DFT results

Within r2SCAN, Ta3S4 (C2/m) is found to have a DOS within ~0.2 eV of EF of 0.399 states/eV per atom.

ZrN (Fm-3m) (lattice fixed to that of TiN) was studied in PBEsol, where its DOS within ~0.2 eV of EF equals 0.256 states/eV per atom, its average vF equals 12.28 10⁵ m/s, its GH equals 259.5 GPa, its Young's modulus (Voigt–Reuss–Hill average) equals 686.8 GPa, its C11 equals 1479 GPa and its C12 equals 232.6 GPa. In experiments on unstrained ZrN (fcc, Fm-3m), the Young's modulus is 510 GPa. In experiments on unstrained ZrN (rock salt, Fm-3m), the shear modulus is 153 GPa (average shear modulus).

AuSb2 (Fm-3m) was studied in PBEsol (remark: doubtful: the k-mesh, or the interpolation on it, may be too coarse), where its DOS within ~0.2 eV of EF equals 0.320 states/eV per atom and its average vF equals 11.14 10⁵ m/s.

Ba2CdGeO5 (Pmm2) (under 3 GPa) was studied in PBE, where its DOS within ~0.2 eV of EF equals 0.157 states/eV per atom.

Within PBEsol, NaYBi6 (P4/mmm) (under 1.5 GPa) is found to have a DOS within ~0.2 eV of EF of 0.469 states/eV per atom.

Within WC, Li2CoMnO4 (I-4m2) is found to have a DOS within ~0.2 eV of EF of 0.220 states/eV per atom, a degree of spin polarisation around EF of 19.03 % and a largest atomic spin magnetic moment of 2.962 μ_B.

CaScGa8 (C2/m) (applied [001]–[010] shear of +1.5%) was studied in PBEsol (remark: doubtful), where its DOS within ~0.2 eV of EF equals 0.410 states/eV per atom.

Within MS2, KMgNdHg (F-43m) is found to have a DOS within ~0.2 eV of EF of 2.156 states/eV per atom, an average vF of 1.689 10⁵ m/s, a degree of spin polarisation around EF of 53.50 % and a largest atomic spin magnetic moment of 3.293 μ_B.

MnGaSe2Cl (P2/m) was studied in PBEsol (remark: not the ground state), where its DOS within ~0.2 eV of EF equals 0.207 states/eV per atom, its degree of spin polarisation around EF equals 20.81 % and its largest atomic spin magnetic moment equals 4.158 μ_B.

Within revTPSS, hexagonal close-packed Ru (under 2 GPa) is found to have a DOS within ~0.2 eV of EF of 0.769 states/eV per atom and an average vF of 6.971 10⁵ m/s.

rocksalt HfC ((001) in-plane biaxial strain of -0.5%) was studied in PBEsol, where its DOS within ~0.2 eV of EF equals 0.144 states/eV per atom, its ΔE vs. the undeformed cell equals 1.209 meV atom⁻¹ and its average in-plane stress (tensile positive) equals -3.160 GPa.

Within LDA, fcc Co is found to have a DOS within ~0.2 eV of EF of 1.108 states/eV per atom, an average vF of 3.839 10⁵ m/s, a degree of spin polarisation around EF of -71.54 %, a GH of 132.9 GPa, a Young's modulus (Voigt–Reuss–Hill average) of 343.3 GPa and a C11 of 382.0 GPa. Experimentally, Co (Fm-3m) has a Young's modulus of 199.7 GPa (β (fcc), 298 K) and a C11 of 225 GPa (298 K). Experimentally, Co (ε, hexagonal, P63/mmc) has a shear modulus of 76 GPa.

Ru2Rh (Cmcm) (-2.4% uniaxial strain parallel to [100]) was studied in r2SCAN, where its DOS within ~0.2 eV of EF equals 0.834 states/eV per atom, its ΔE vs. the undeformed cell equals 12.79 meV atom⁻¹ and its uniaxial stress (+ tensile, − compressive) equals -12.69 GPa.

FeCo2Ni (P4/mmm) (+1% biaxial strain in the (100) plane) was studied in revTPSS, where its DOS within ~0.2 eV of EF equals 0.807 states/eV per atom, its average vF equals 3.452 10⁵ m/s, its degree of spin polarisation around EF equals -62.66 % and its largest atomic spin magnetic moment equals 2.657 μ_B.

Within optB88-vdW, fcc Ag (under 6 GPa) is found to have a DOS within ~0.2 eV of EF of 0.264 states/eV per atom and an average vF of 14.36 10⁵ m/s.

CoPd2Pt (P2/m) was studied in r2SCAN, where its DOS within ~0.2 eV of EF equals 0.964 states/eV per atom, its average vF equals 3.547 10⁵ m/s, its degree of spin polarisation around EF equals -51.68 % and its largest atomic spin magnetic moment equals 2.220 μ_B.

Hf2Ti3N5 (R-3m) (biaxially strained by +2% in the (0001) plane, cell otherwise fixed) was studied in RPBE, where its DOS within ~0.2 eV of EF equals 0.410 states/eV per atom.

AuGaSeTe (P-6m2) was studied in LDA, where its DOS within ~0.2 eV of EF equals 0.381 states/eV per atom.

TiPtZn2 (Fm-3m) was studied in r2SCAN (remark: doubtful), where its DOS within ~0.2 eV of EF equals 0.578 states/eV per atom.

rock-salt SnP (Fm-3m) was studied in PBEsol, where its DOS within ~0.2 eV of EF equals 0.316 states/eV per atom.

Within PBE, Cr2PAs (Pmn2_1) (+3% axial strain along [010] at fixed cross-section) is found to have a DOS within ~0.2 eV of EF of 0.931 states/eV per atom, a largest atomic spin magnetic moment of 1.018 μ_B and a uniaxial stress (+ tensile, − compressive) of 6.746 GPa.

Within LDA (VWN), W5Ni (Cmmm) (under 7.5 GPa) is found to have a DOS within ~0.2 eV of EF of 0.801 states/eV per atom.

Within r2SCAN, TaTiRu2 (P4/mmm) (applied [110]–[001] shear of +4.5%) (remark: doubtful) is found to have a DOS within ~0.2 eV of EF of 0.792 states/eV per atom.

Hf3Nb3C4 (P3m1) was studied in PBE, where its DOS within ~0.2 eV of EF equals 0.490 states/eV per atom.